First-principles data

MACE-MPA-0+D3(BJ) (machine-learned potential) predicts that Rb3NbTe4 (I-42m) has a mean atomic volume of 52.6 Å³ per atom.
PBE gives Ru2CoAl3 (P-3m1) a mean atomic volume of 13.0 Å³ per atom.
LDA predicts that GaAlP2 (P3m1) (external pressure of 5 GPa) has a (V − V0)/V0 of -4.890 %.
PBEsol gives TiMoRu2 (P4/mmm) a lowest optical phonon frequency at Γ (imaginary shown as negative) of 132.5 cm^-1.
PET-OMat-S (machine-learned potential) gives NbN (I41md) a mean atomic volume of 11.1 Å³ per atom. In experiments on NbN (Fm-3m), the volume is 10.50 Å³/atom (diffraction).
PBEsol predicts that inverse perovskite Ti3InN (+0.75% strain applied along the [110] axis) has a strain energy of -0.111 meV atom⁻¹ and an applied uniaxial stress (σ > 0 for tension) of 0.367 GPa.
PBE0@PBE predicts that In2GaAl3N6 (Cm) (+0.8% strain applied along the [010] axis) has a theoretical bandgap energy of 3.23 eV.
PBE predicts that LaAlO3 (P63/mmc) has a theoretical bandgap energy of 3.34 eV. In the lab, LaAlO3 (perovskite) shows a band gap of 5.6 eV (d-state bandgap).
SCAN predicts that TaWC2 (R-3m) has a density of states at the Fermi energy of 0.351 states/eV per atom and a Fermi velocity averaged over the Fermi surface of 8.095 10⁵ m/s.
r²SCAN predicts that AuCl (P63mc) (remark: without LO-TO splitting) has an ω_max(Γ) of 310 cm^-1.
LDA gives an ultrathin sheet of TiSn2Se6 (uniaxial strain of +3% parallel to the shortest primitive vector) a theoretical bandgap energy of 0.00 eV.
PET-MAD-S 1.6 (machine-learned potential) predicts that YGaN2 (P4/mmm) has a lowest optical phonon frequency at Γ (imaginary shown as negative) of -244.8 cm^-1.